{"formula": "Ni3Ga2Sn2", "sg": "Cm", "xc": "SevenNet-l3i5 (machine-learned potential)", "volume [Å³/atom]": 16}
{"formula": "calcite-type GaBO3", "xc": "r²SCAN", "volume [Å³/atom]": 9, "lab value": "volume 8.53 Å³/atom (100 K, diffraction)"}